We ran DFT-PBEsol on tetragonal Ga₅Mn₂Sc (space group #139) (ferromagnetic (110) planes stacked antiferromagnetically) and found that its calculated band-gap energy is 0.00 eV.

We ran DFT-HSE06 on trigonal Se₄Te₂W₂Zr (space group #156) and found that its calculated band-gap energy is 0.00 eV.

When tetragonal AuInPd₂ (space group #123) is calculated with DFT (LDA), the calculated band-gap energy is 0.00 eV.

We ran mBJ on cubic Ga₄MnO₈Zn (space group #216) ((111)-plane biaxial strain: +2%) and found that its calculated band-gap energy is 2.33 eV.

We ran GW (G₀W₀@r²SCAN) on hexagonal ordered GaTe₀.₅Se₀.₅ (space group #187) (P-6m2 atomic arrangement with 33% mixed pairs) and found that its calculated band-gap energy is 1.36 eV. In experiments on GaTe0.5Se0.5 (alloy, monoclinic, C2/m), the band gap is 1.8 eV (nanostructure, photoluminescence).

We ran DFT-HSE06 on tetragonal Li₂MgS₄Si (space group #121) and found that its calculated band-gap energy is 4.33 eV.

We ran BEEF-vdW on cubic Ba₂HgO₆Ru (space group #225) and found that its calculated band-gap energy is 0.00 eV.

We ran DFT-HSE06 on trigonal LuO₆TaTi (space group #163) and found that its calculated band-gap energy is 5.01 eV.

We ran OFR2 on SnNb2O6 (space group C2/c) and found that its calculated band-gap energy is 1.82 eV. In the lab, SnNb2O6 (C2/c) shows an optical gap of 2.33 eV (roughly, with about 2.45 eV in most powders from a flux, at an unstated temperature, by diffuse reflectance).

When MnNiGa2 (space group P4/mmm) (on the lattice of MnPdGa2) is calculated with PBEsol+DMFT, the calculated band-gap energy is 0.00 eV.

When trigonal ordered In₀.₈₇₅Ga₀.₁₂₅Se₀.₅S₀.₅ (space group #156) (pressurized to 1 GPa) is calculated with HSE06+D3, the calculated band-gap energy is 1.41 eV.

We ran r²SCAN+SOC on TaNb2MoC4 (space group Cm) and found that its calculated band-gap energy is 0.00 eV.